DFT results

GeSi2O6 (C2) (+0.5% biaxial strain in the (001) plane) was studied in HSE06@PBE, where its calculated minimum direct energy gap equals 6.670 eV. Within PET-OMAD-S (machine-learned potential), Cd2ZnSe3 (P3m1) is found to have a B0 of 54 GPa. Within rVV10, Mo4S3Te5 (P3m1) is found to have an elastic stiffness c44 of 15.51 GPa. InGaSe2 (P-6m2) was studied in GW (G0W0@PBE), where its calculated band-gap energy equals 1.1 eV. Within MACE-MPA-0 (machine-learned potential), InGa2AlS6 (R3) (remark: without LO-TO splitting) is found to have a highest optical phonon frequency at Γ of 333 1/cm. Within PBEsol, HfGe3O8 (C2/m) is found to have an average distance from the Hf site to its 6 nearest neighbors of 2.048 Å. NiAs-type titanium monoarsenide (+1.6% equibiaxial strain in (0001)) was studied in r2SCAN, where its cell volume per atom equals 18 A^3/atom. SnC7 (P-43m) (in the unit cell of GeC7) was studied in GW (G0W0@PBEsol), where its calculated minimum direct energy gap equals 2.230 eV. Within PBEsol+U, BaTiO2S (P4/mmm) (at p = 7.5 GPa) is found to have a cell volume per atom of 15 A^3/atom. Pb3Zn2S3Se2 (R3m) was studied in revTPSS, where its hole effective mass (harmonic mean over directions) equals 0.668 m_0. Within rigid-ion Morse (force field), SnGe2SiO8 (C2/m) (+1% equibiaxial strain in (001)) is found to have a cell volume per atom of 10 A^3/atom. sodium metatantalate (P4/mbm) (at p = 8 GPa) was studied in PET-MAD-S 1.6+D3(BJ) (machine-learned potential), where its cell volume per atom equals 11 A^3/atom. When NaTaO3 (Pnma) at ambient pressure is measured, the volume is 11.74 Å³/atom (diffraction).